DFT results

hexagonal O3Pu2, +3.6% strain applied along the [11-20] axis; HSE06; largest spin moment on one atom 4.281 μB [measured: O3Pu2 (P-3m1): ordered moment 0.6 μB (for Pu, below 19 K, by neutron diffraction, on a polycrystal)]
AuCoNa2O4 (space group #6); PBEsol; largest spin moment on one atom 1.493 μB
MnO6SSr (space group #149); HSE06; largest spin moment on one atom 2.723 μB
NbO8Ti2V (space group #10), (001) plane strained biaxially by +0.5%; r²SCAN; largest spin moment on one atom 1.724 μB; energy relative to the unstrained cell 0.175 meV/atom; mean in-plane stress, positive in tension 0.751 GPa
Ba2CrO6U (space group #225); mTASK; largest spin moment on one atom 3.027 μB
CaF5Ti (space group #15); HSE06; largest spin moment on one atom 0.762 μB
BCrO4 (space group #82); PBEsol; largest spin moment on one atom 0.937 μB
O4TiV (space group #26); HSE06; largest spin moment on one atom 0.833 μB
cubic BaO3Pu; r²SCAN; largest spin moment on one atom 4.136 μB
CrCl6 (space group P-31m), on the lattice of MoCl6; mTASK; largest spin moment on one atom 2.771 μB
CrF6V (space group #148); GAM; largest spin moment on one atom 3.145 μB
O8RhSSe (space group #8), under 2 GPa pressure; rev-vdW-DF2; largest spin moment on one atom 0.526 μB
ErOF (space group Cmme); r²SCAN; largest spin moment on one atom 2.916 μB
Bi2HoIO4 (space group #123); r²SCAN; largest spin moment on one atom 3.890 μB
MgMn6Se5Te2 (space group #160); r²SCAN; largest spin moment on one atom 4.502 μB
NdPd2Sn2 (space group I4/mmm), -3% uniaxial strain along [100]; HSE06; largest spin moment on one atom 3.098 μB
HoSCl (space group Pmmn); rev-vdW-DF2; largest spin moment on one atom 3.757 μB
Li2MnSe4Si (space group #82); PBEsol+U; largest spin moment on one atom 4.517 μB
cubic FeO3Sr, parallel spin alignment; MS-B86bl; largest spin moment on one atom 3.164 μB [measured: FeO3Sr (cubic perovskite, Pm-3m): ordered moment 2.7 μB (for Fe, 77 K, stoichiometric, helical order)]
C6H8Cl6Cu2N4 (space group P-1), -2.4% biaxial strain in the (001) plane; LDA (remark: not the ground state); largest spin moment on one atom 0.059 μB
MnO6Sc2V (space group #146); HSE06; largest spin moment on one atom 4.338 μB
MoO6TiZr (space group #8), with the lattice vectors of HfZrMoO6; PBEsol; largest spin moment on one atom 1.474 μB
BiCuEu (space group #194); PBEsol; largest spin moment on one atom 6.584 μB
Ag2Cr3S8Ta (space group #166), parallel spin alignment; r²SCAN; largest spin moment on one atom 2.853 μB
Ba2MnSe4 (space group #69), -2% strain applied along the [100] axis; HSE06 (remark: not the ground state); largest spin moment on one atom 3.823 μB
Chevrel-phase Mo6S8U, (10-10) plane strained biaxially by +3%; PBEsol+D3(BJ)-ATM (remark: doubtful: the result may have an error that comes from the set-up or the analysis); largest spin moment on one atom 2.078 μB
In2MoO8Sb (space group #65); PBEsol; largest spin moment on one atom 0.729 μB
MnO6PdPt (space group #163), ferromagnetic configuration; LDA+U; largest spin moment on one atom 3.058 μB
LaO6OsRa2 (space group #225); r²SCAN; largest spin moment on one atom 2.141 μB; median energy of the optical transitions 7.548 eV
BiLuOV (space group #51); WC; largest spin moment on one atom 2.538 μB
Cl6CsNiRh (space group #162); LDA; largest spin moment on one atom 1.172 μB
O8U3 (space group #65), (010) plane strained biaxially by +2.25%; WC; largest spin moment on one atom 0.741 μB